First-principles data

r2SCAN meta-GGA predicts that GeW2O6 (space group C2/c) has a cell volume per atom of 12.3 Å³/atom.

r2SCAN+rVV10 predicts that ScInSb₂ (scandium indium antimonide) (space group No. 7) (treated as non-magnetic) has a cell volume per atom of 29.4 Å³/atom.

r2SCAN+rVV10 gives Pb₂TiO₆ (lead titanium oxide) (space group No. 136) a cell volume per atom of 12.7 Å³/atom.

r2SCAN meta-GGA gives Cu₃GaO₆ (copper gallium oxide) (space group No. 62) a cell volume per atom of 10.4 Å³/atom.

r2SCAN+rVV10 predicts that Lu₂In₃P₅ (lutetium indium phosphide) (space group No. 36) has a cell volume per atom of 21.6 Å³/atom.

r2SCAN+U predicts that La₈Ti₅Tc₃O₂₈ (lanthanum titanium technetium oxide) (space group No. 166) has a cell volume per atom of 13.1 Å³/atom.

r2SCAN+rVV10 predicts that Ge₂S₄F (space group No. 5) has a cell volume per atom of 22.2 Å³/atom.

r2SCAN+rVV10 predicts that YTaF₈ (yttrium tantalum fluoride) (space group No. 221) has a cell volume per atom of 12.1 Å³/atom.

r2SCAN+U gives YMnF₆ (yttrium manganese fluoride) (space group No. 15) a cell volume per atom of 13.1 Å³/atom.

r2SCAN+rVV10 gives CsMoO₃F (space group No. 100) a cell volume per atom of 16.6 Å³/atom.

r2SCAN meta-GGA gives CaZnHf₂N₄ (calcium zinc hafnium nitride) (space group No. 63) a cell volume per atom of 12.5 Å³/atom.

r2SCAN+U predicts that Y₃GaO₆ (yttrium gallium oxide) (space group No. 148) (treated as non-magnetic) has a cell volume per atom of 13.4 Å³/atom.

r2SCAN meta-GGA predicts that the V-In-Sn compound V₉InSn₂ (space group No. 165) has a cell volume per atom of 15.9 Å³/atom.

r2SCAN meta-GGA gives fluorite-type CoSi₂ a cell volume per atom of 12.5 Å³/atom. Experimentally, it has a volume of 12.87 Å³/atom (diffraction).

r2SCAN meta-GGA predicts that NiNb₃S₆ (nickel niobium sulfide) (space group No. 182) has a cell volume per atom of 17.4 Å³/atom. In the lab, it shows a volume of 17.12 Å³/atom (diffraction).

r2SCAN+rVV10 gives Bi₃GaSe₆ (bismuth gallium selenide) (space group No. 164) a cell volume per atom of 28.7 Å³/atom.

r2SCAN meta-GGA gives CoPd5CuGaS2 (space group I-4m2) a cell volume per atom of 14.7 Å³/atom.

r2SCAN meta-GGA predicts that SrAgNbO₄ (strontium silver niobium oxide) (space group No. 15) has a cell volume per atom of 16.1 Å³/atom.

r2SCAN meta-GGA predicts that Cu₂Zn₃O₄ (copper zinc oxide) (space group No. 29) has a cell volume per atom of 11.9 Å³/atom.

r2SCAN meta-GGA gives Sc2O3 (space group I4/m) (no spin) a cell volume per atom of 16.3 Å³/atom. When Sc2O3 (Ia-3) is measured, the volume is 11.92 Å³/atom (diffraction).

r2SCAN meta-GGA gives Ca5VP4 (space group C2/m) a cell volume per atom of 23.9 Å³/atom.

r2SCAN meta-GGA predicts that AlTa₃N₆ (aluminum tantalum nitride) (space group No. 14) has a cell volume per atom of 12.8 Å³/atom.

r2SCAN meta-GGA predicts that Hf3B (space group P63/mcm) has a cell volume per atom of 18.8 Å³/atom.

r2SCAN meta-GGA predicts that K₅SiN₃ (space group No. 2) has a cell volume per atom of 37.4 Å³/atom.